Simulation summary

At the evGW0@r²SCAN level, HgSSeZn (space group P3m1) (-4.5% biaxial strain in the (10-10) plane) shows a calculated band gap E_g of 1.15 eV. At the GGA-PBEsol level, Mg2SSe4Zn3 (space group R3m) (+1.5% biaxial strain in the (10-10) plane) shows a CBM effective mass of 0.14 mₑ. At the LAK level, AgNi2Sn (space group F-43m) shows a mean density of states in a window of roughly ±0.2 eV centred on E_F of 0.576 states/eV per atom and a mean magnitude of the group velocity on the Fermi surface of 6.174 10⁵ m/s. According to GGA-PBEsol, AuCuIn8Ni2 (space group P422) has a V/N of 19.1 Å3/atom. At the BEEF-vdW level, BiCl6In (space group R-3) shows a bulk elastic modulus of 23 GPa. At the PET-OMAD-S (machine-learned potential) level, RbNa2Tl3I6 (space group C2/m) shows a bulk elastic modulus of 15 GPa. At the GGA-PBEsol level, ordered Sn0.75Ge0.25Se (space group R3m) (+1% uniaxial strain along [0001], other dimensions held) shows a strain energy E_s of 0.406 meV/atom and a σ (uniaxial, tension positive) of 0.585 GPa. At the r2SCAN meta-GGA level, AgAuSnO2 (space group C2/c) (on the lattice of AgAuPbO2) shows a θ_D from the mean sound velocity of 181.6 K. At the MEAM (force field) level, FePd7 (space group Fm-3m) (+2.25% biaxial strain in the (110) plane) shows a V/N of 14.8 Å3/atom. At the r2SCAN meta-GGA level, Ge2V (space group P6222) shows a mean density of states in a window of roughly ±0.2 eV centred on E_F of 0.595 states/eV per atom, a G_VRH of 114.4 GPa, an isotropic Young's modulus in the Voigt–Reuss–Hill (VRH) scheme of 272.7 GPa, a C11 of 280.7 GPa, a C12 of 62.46 GPa and a C13 of 70.81 GPa. At the r2SCAN meta-GGA level, CsMnBr3 (space group P63/mmc) (+1% biaxial strain in the (0001) plane) (remark: not the ground state) shows a V/N of 34.0 Å3/atom. In the lab, unstrained CsMnBr3 (P63/mmc) shows a volume of 32.76 Å³/atom (diffraction). According to r2SCAN meta-GGA, CdCr2O6V (space group R3) (R3 order with 75% unlike pairs) has an electron spin polarization in an energy window around E_F of 100 % and a largest on-site spin moment of 2.564 Bohr magnetons. At the GLLB-SC level, AsB4BiSb2 (space group Amm2) shows a calculated smallest direct gap of 0.653 eV. At the SCAN level, VNbFe4 (space group F-43m) (on the lattice of VReFe4) (remark: doubtful: the cells may be in different spin or electronic states, so their differences needn't come from the stated change) shows a magnetization M of 1.52 μ_B/atom. According to r2SCAN meta-GGA, TiTaIrCo5 (space group Pmm2) has a bulk elastic modulus of 265 GPa. According to GGA-PBEsol, FeHgO (space group C2/m) (spins ferromagnetic) has an E_form of -0.49 eV/atom. According to r2SCAN meta-GGA, MoTa5 (space group P-3m1) has a mean density of states in a window of roughly ±0.2 eV centred on E_F of 1.090 states/eV per atom. At the LDA (VWN) level, AgAl4NiRu2 (space group P4mm) shows a mean density of states in a window of roughly ±0.2 eV centred on E_F of 0.493 states/eV per atom. According to AM05, V4WRu (space group P4/mmm) (remark: doubtful: it includes the strain energy of another functional's geometry) has an E_form of -0.21 eV/atom. At the PET-OMat-S (machine-learned potential) level, NbAu2 (space group Immm) shows an E_form of -0.13 eV/atom. At the HSE06+D3(BJ) level, HfTiVTe6 (space group P3m1) (-1.6% biaxial strain in the (0001) plane) shows a largest on-site spin moment of 1.658 Bohr magnetons. According to HSE06 hybrid DFT, Si2Y (space group Fm-3m) has a calculated band gap E_g of 0.00 eV. When Si2Y (phase not stated) is measured, the band gap is 0 eV (metallic, no gap). According to optB88-vdW, Ag2In3Sn (space group C2/m) has a V/N of 24.0 Å3/atom. According to GGA-PBEsol, Au2CuGa4 (space group C2/m) (at 1 GPa) has an a of 12.13 Å, a unit-cell parameter b of 3.791 Å, an avg. NN distance r_NN of 2.509 Å and an average distance from the Ga site to the atoms in its nearest-neighbour shell of 2.804 Å.